We ran r2SCAN meta-GGA on C$_6$N$_4$ (P2$_1$/c, #14) and found that its calculated direct band gap is 2.346 eV.
We ran HSE06 hybrid DFT on MgAg2SnSe4 (I-4) and found that its calculated direct band gap is 1.351 eV and its directional harmonic mean hole mass ⟨1/m$_h$*⟩⁻¹ is 0.369 mₑ.
We ran GW (G₀W₀@r²SCAN) on Cd$_4$MgSeTe$_4$ (R3m, #160) and found that its calculated direct band gap is 1.480 eV.
We ran GGA-PBEsol on B-Ta2O5 (C2/c) (+2.25% uniaxial strain along [100]) and found that its calculated direct band gap is 3.195 eV. As measured, unstrained Ta2O5 (Amm2) has a band gap of 4.0 eV (powder, diffuse reflectance).
We ran evGW0@r²SCAN on C$_6$H$_{10}$O$_6$ (C2, #5) and found that its calculated direct band gap is 8.643 eV.
We ran HSE06@PBE on ordered AlSe$_{0.5}$S$_{0.5}$ (R3m, #160) and found that its calculated direct band gap is 3.271 eV.
When C$_2$H$_{12}$B$_2$N$_2$ (P2$_1$/c, #14) is calculated with ωB97X, the calculated direct band gap is 12.67 eV.
When BiSe$_2$ (P$\bar{1}$, #2) (at 1 GPa) is calculated with HSE12+SOC, the calculated direct band gap is 0.464 eV.
We ran DD-PBE0 on BaNiO3 (P63mc) (+1% biaxial strain in the (10-10) plane) and found that its calculated direct band gap is 3.007 eV.
We ran HSE06 hybrid DFT on Ag$_3$Cs$_2$KO$_6$ (C2/m, #12) (on the lattice of KRb2Ag3O6) and found that its calculated direct band gap is 2.466 eV.
We ran HSEsol+SOC on CaFSe (C2/m, #12) and found that its calculated direct band gap is 3.509 eV and its directional harmonic mean hole mass ⟨1/m$_h$*⟩⁻¹ is 2.562 mₑ.
When C$_5$Cl$_3$MnO$_5$Sn (P2$_1$/c, #14) (-1% biaxial strain in the (001) plane) is calculated with HSE06 hybrid DFT, the calculated direct band gap is 4.698 eV.
When MgPb$_3$Se$_4$ (R$\bar{3}$m, #166) (-0.75% uniaxial strain along [1-100]) is calculated with GGA-PBEsol (remark: doubtful: the gap is so narrow that the bands may be crossed or inverted), the calculated direct band gap is 0.315 eV.
When BaPbSn2O6 (Amm2) (-1% biaxial strain in the (001) plane) is calculated with r2SCAN meta-GGA, the calculated direct band gap is 1.952 eV.
When pyrochlore-type O$_7$Sc$_2$Si$_2$ (+2.25% shear strain between [001] and [110]) is calculated with GGA-PBEsol, the calculated direct band gap is 3.851 eV.
When In$_2$NbO$_8$Ta (P2, #3) (+2.4% biaxial strain in the (010) plane, other dimensions held) is calculated with HSE06@PBE, the calculated direct band gap is 5.107 eV.
When AlGa$_2$N$_3$ (Cm, #8) (Cm order with 39% unlike pairs) is calculated with HSE06@PBE, the calculated direct band gap is 3.856 eV. As measured, AlGa2N3 (alloy, P63mc) has a band gap of 4.09 eV (film, photoluminescence peak).
When half-Heusler HfPtPb (F-43m) is calculated with AM05, the calculated direct band gap is 1.111 eV.
When Al$_5$AsGaN$_5$ (P1, #1) (+2.4% biaxial strain in the (001) plane, other dimensions held) is calculated with HSE06 hybrid DFT, the calculated direct band gap is 1.772 eV, the directional harmonic mean hole mass ⟨1/m$_h$*⟩⁻¹ is 0.719 mₑ, the total energy per atom referenced to zero strain is 16.80 meV atom⁻¹ and the average of the two in-plane principal stresses (tension taken as positive) is 8.819 GPa.
We ran LDA+SOC on Hf$_2$S$_5$SeZr (P3m1, #156) and found that its calculated direct band gap is 0.825 eV.
When CClN (I4mm, #107) is calculated with HSE06+D3(BJ), the calculated direct band gap is 7.061 eV.
When FNa$_3$Te (Pm$\bar{3}$m, #221) (+1.5% biaxial strain in the (001) plane) is calculated with r2SCAN meta-GGA, the calculated direct band gap is 3.119 eV.
We ran rev-vdW-DF2 on C$_{48}$H$_{20}$Cl$_4$ (P$\bar{1}$, #2) and found that its calculated direct band gap is 2.137 eV.
When Na$_3$O$_4$P (I$\bar{4}$2m, #121) (on the lattice of Ag3PO4) is calculated with HSE06 hybrid DFT, the calculated direct band gap is 5.513 eV.
We ran GW (G₀W₀@HSE06) on AuK$_2$Rb$_3$Sb$_2$ (R$\bar{3}$m, #166) and found that its calculated direct band gap is 2.221 eV.
When dolomite C$_2$CaMgO$_6$ (+1.6% uniaxial strain along [11-20], other dimensions held) is calculated with evGW0@r²SCAN, the calculated direct band gap is 9.752 eV.
When La$_2$O$_6$SnSr (R3, #146) (+2% biaxial strain in the (0001) plane, other dimensions held) is calculated with HSE06 hybrid DFT, the calculated direct band gap is 5.093 eV, the total energy per atom referenced to zero strain is 11.71 meV atom⁻¹ and the average of the two in-plane principal stresses (tension taken as positive) is 5.994 GPa.
When B4P3As (I-42m) (-3% uniaxial strain along [001]) is calculated with AM05, the calculated direct band gap is 0.780 eV.
When Br$_6$C$_2$Zn (P2$_1$/c, #14) (at 2 GPa) is calculated with HSE06+D3, the calculated direct band gap is 3.649 eV and the directional harmonic mean hole mass ⟨1/m$_h$*⟩⁻¹ is 1.080 mₑ.
We ran r²SCAN+D4 on BSe (R$\bar{3}$m, #166) (at 4 GPa) and found that its calculated direct band gap is 3.019 eV.
We ran r2SCAN meta-GGA on Ge3O4 (Pbam) and found that its calculated direct band gap is 1.914 eV.
We ran GW (G₀W₀@r²SCAN) on Ca3SiO (Imma) (-2% uniaxial strain along [100]) and found that its calculated direct band gap is 0.897 eV. When unstrained Ca3SiO (Imma) is measured, the band gap is 0.87 eV (powder, diffuse reflectance).